GaAl3Sb4 [R3m], +1.5% biaxial strain in the (0001) plane
functional: PBE
lattice constant a: 4.471 Å
lattice constant c: 42.81 Å
density: 4.286 g/cm³
mean distance to the nearest neighbour: 2.700 Å
shortest distance from Ga to its first shell of neighbours: 2.696 Å
longest distance from Ga to its first shell of neighbours: 2.724 Å

HfZr$_3$O$_8$ [P$\bar{4}$m2, No. 115], under biaxial strain of +3% in the (110) plane
functional: HSE06@PBE
calculated smallest direct gap: 6.065 eV

AlGa$_2$N$_3$ [P3m1, No. 156]
functional: PBEsol
lattice constant a: 3.152 Å
lattice constant c: 7.719 Å
density: 5.212 g/cm³
mean distance to the nearest neighbour: 1.918 Å
shortest distance from Ga to its first shell of neighbours: 1.937 Å
longest distance from Ga to its first shell of neighbours: 1.958 Å

Li2SO4 [Cmcm]
functional: revPBE
remark: doubtful: it includes the strain energy of another functional's geometry
formation energy: -1.7 eV/atom
experiment: Li2SO4 (β, P21/c): formation enthalpy -343.33 kcal/mol

ZnHf [Pm$\bar{3}$m, No. 221]
functional: optB86b-vdW
calculated band gap: 0.0 eV

PbSiBi$_2$ [P3m1, No. 156]
functional: PBE
formation energy: 0.3 eV/atom

SnNF [F-43m]
functional: PET-MAD-S 1.6 (machine-learned potential)
volume: 12 Å³/atom

antimony sulphoiodide [P2$_1$/m, No. 11], uniaxial [100] strain of -0.5%
functional: PET-MAD-S 1.6+D3(BJ) (machine-learned potential)
volume: 33 Å³/atom
experiment: unstrained SbSI (Pnma): volume 29.73 Å³/atom (diffraction)

tungsten(VI) sulfide [P$\bar{4}$2$_1$m, No. 113]
functional: optB88-vdW
volume: 31 Å³/atom

GeSi$_3$ [P2/m, No. 10]
functional: GLLB-SC
hole mass (harmonic mean over directions): 0.224 m_e

SnSiC$_2$ [P3m1, No. 156]
functional: GW (G0W0 from PBEsol)
calculated band gap: 1.6 eV

GaTi$_6$BSb [P$\bar{6}$, No. 174]
functional: PBE
density of states within about 0.2 eV of the Fermi level: 0.675 states/eV per atom

rhombohedral B$_{13}$C$_2$, under biaxial strain of +1.5% in the (10$\bar{1}$0) plane
functional: r²SCAN+rVV10
density of states within about 0.4 eV of the Fermi level: 0.205 states/eV per atom

Gd2Co7-type Ni$_7$La$_2$, under biaxial strain of -1% in the (0001) plane
functional: PET-MAD-S 1.6 (machine-learned potential)
energy relative to the unstrained cell: 2.033 meV/atom
mean in-plane stress, positive in tension: -2.261 GPa

SnSiWO$_6$ [R3, No. 146], uniaxial [0001] strain of +1.5%
functional: PBE
calculated band gap: 1.3 eV

GeBiSbTe₄ [R3m], ε_[11̄00] = +1.6%, uniaxial
functional: rev-vdW-DF2
remark: doubtful
density of states within about 0.2 eV of the Fermi level: 0.187 states/eV per atom

sodalite-type C4A3, under biaxial strain of -2% in the (001) plane
functional: PET-MAD-S 1.6 (machine-learned potential)
volume: 15 Å³/atom
experiment: unstrained Ca4Al6O13 (I-43m): volume 15.12 Å³/atom (diffraction)

SnTiS$_4$ [I$\bar{4}$m2, No. 119]
functional: PBEsol
remark: doubtful
mean electron effective mass: 0.52 m_e

Sn$_3$SiO$_8$ [R$\bar{3}$, No. 148], under biaxial strain of +1.5% in the (10$\bar{1}$0) plane
functional: PET-OMat-S (machine-learned potential)
volume: 11 Å³/atom

Mo$_3$W$_3$B$_2$P$_2$ [Amm2, No. 38]
functional: PBE
density of states within about 0.2 eV of the Fermi level: 0.547 states/eV per atom

HgCdSe$_2$ [P$\bar{4}$m2, No. 115]
functional: LDA
volume: 28 Å³/atom

AlInSe$_2$Te [Cm, No. 8]
functional: PBE+D3(BJ)
volume: 25 Å³/atom

GaInO$_3$ [Cm, No. 8], uniaxial [001] strain of +0.8%
functional: CHGNet 0.3.0 (machine-learned potential)
volume: 13 Å³/atom
experiment: unstrained GaInO3 (P63/mmc): volume 11.42 Å³/atom (diffraction)

Pt$_4$GeSi$_3$ [Pm, No. 6], uniaxial [010] strain of -1%
functional: MACE-MPA-0 (machine-learned potential)
energy relative to the unstrained cell: 0.626 meV/atom
uniaxial stress, positive in tension: -1.289 GPa